1. ordered W0.25Mo0.75S2, sheet: PBE IP 5.85 eV
2. tetragonal ordered InP0.125As0.875 (I-42m, tetragonal), +1.5% biaxial strain parallel to (110): GFN1-xTB (tight binding) atomic volume 28.3 Å3/atom
3. CdI2-type FeBr2 (P-3m1): PBE magnetic moment per atom 1.33 μB/atom [experimental value: saturation moment per atom 1.416 μB (in a saturating field, 4.2 K, magnetization above the metamagnetic transition at 3.15 T)]
4. tetradymite-type Sb2SeTe2, +1% biaxial strain parallel to (0001): SevenNet-l3i5+D3(BJ) (machine-learned potential) (remark: without LO-TO splitting) highest phonon wavenumber at q = 0 (without LO–TO splitting) 182 cm^-1 [experimental value: unstrained Sb2SeTe2 (rhombohedral tetradymite-type, R-3m): highest zone-centre phonon 168 cm⁻¹ (300 K, polarised micro-Raman)]
5. 2H-AsGa: GW (G₀W₀@PBE) computed VBM–CBM gap 1.18 eV [experimental value: AsGa (F-43m): band gap 1.43 eV (bulk)]
6. rhombohedral Fe2HfO6Sr (R3, rhombohedral), +2% biaxial strain parallel to (0001): r²SCAN largest local magnetic moment (spin contribution) 3.985 μ_B, E_strain 9.635 meV atom⁻¹, avg. in-plane stress (+ = tension) 6.652 GPa
7. Pb2SSe (R-3m): PBEsol lattice parameter a 4.244 Å, cell length c 20.79 Å, crystallographic density Dx 8.073 g/cc, average nearest-neighbor distance ⟨dNN⟩ 2.982 Å, d_min(Se–first shell) 3.041 Å, longest Se–neighbour distance in the first coordination sphere 3.041 Å
8. orthorhombic O5Ta2 (Cmmm, orthorhombic), -1.6% biaxial strain parallel to (001): PBEsol orientationally averaged effective hole mass (harmonic average) 2.012 m₀